We ran PBEsol on CaBiO$_2$Cl (P2$_1$/m) and found that its average volume per atom is 19.4 Å³/atom. We ran MACE-MPA-0 (machine-learned potential) on Y2TaNbSe8 (C2) and found that its average volume per atom is 25.3 Å³/atom. We ran PBEsol on MgZr$_5$Zn$_4$ (P4/mmm) and found that its average volume per atom is 18.5 Å³/atom. When Be$_2$SnSiSbAs$_3$ (P1) is calculated with HSE06, the average volume per atom is 21.7 Å³/atom. We ran SevenNet-l3i5 (machine-learned potential) on TaPd3 (P63/mmc) and found that its average volume per atom is 15.7 Å³/atom. When TaPd3 (I4/mmm) is measured, the volume is 15.01 Å³/atom (diffraction). We ran SevenNet-l3i5 (machine-learned potential) on Mo$_2$GaC (R3m) and found that its average volume per atom is 13.5 Å³/atom. When Ba$_6$Os$_2$N$_6$O (R$\bar{3}$) is calculated with r²SCAN, the average volume per atom is 21.8 Å³/atom. When Nb2Se (P4/nmm) is calculated with r²SCAN+D3(BJ), the average volume per atom is 18.7 Å³/atom. When Nb2Se (C2/m) is measured, the volume is 18.51 Å³/atom (diffraction). When NiCu$_6$Zn (P4/mmm) is calculated with MACE-MPA-0 (machine-learned potential), the average volume per atom is 12.0 Å³/atom. When Cs$_2$PdS$_2$ (Cmc2$_1$) is calculated with r²SCAN+D3(BJ), the average volume per atom is 29.6 Å³/atom. When TaNbMo$_2$ (P4/mmm) is calculated with r²SCAN+SOC, the average volume per atom is 16.6 Å³/atom. We ran MS-PBEl on Hf3TiC3N (Amm2) and found that its average volume per atom is 11.7 Å³/atom. We ran r²SCAN on Ti$_2$AgAl$_3$ (P3m1) and found that its average volume per atom is 16.7 Å³/atom. We ran PBEsol on Cd4ZnSe5 (I-4) and found that its average volume per atom is 26.9 Å³/atom. We ran r²SCAN on TiNbNi$_2$ (Imma) and found that its average volume per atom is 13.8 Å³/atom. We ran PBEsol on Co$_3$Ga$_2$Al (P4/mmm) and found that its average volume per atom is 11.4 Å³/atom. When TiRhAs (F-43m) is calculated with PBEsol, the average volume per atom is 16.5 Å³/atom. In the lab, TiRhAs (Pnma) shows a volume of 14.88 Å³/atom (diffraction). When Ca$_2$Sr$_6$NiPd (Amm2) is calculated with LDA, the average volume per atom is 36.9 Å³/atom. We ran r²SCAN on CaPdAlSi$_2$ (I$\bar{4}$m2) and found that its average volume per atom is 17.5 Å³/atom. We ran EAM (force field) on Ta5W3 (P4/mmm) and found that its average volume per atom is 17.1 Å³/atom. When Mg$_4$CuGa (C2/c) is calculated with PBEsol, the average volume per atom is 19.2 Å³/atom. We ran PBEsol on Cu$_4$Mg$_2$SiGeSe$_7$S (Pm) and found that its average volume per atom is 21.6 Å³/atom. When Sr$_2$La$_4$Sn$_3$O$_2$ (I4/mmm) is calculated with r²SCAN+rVV10, the average volume per atom is 29.7 Å³/atom. When Zn$_2$SnGeW$_2$O$_{12}$ (P$\bar{3}$) is calculated with PBEsol, the average volume per atom is 10.7 Å³/atom.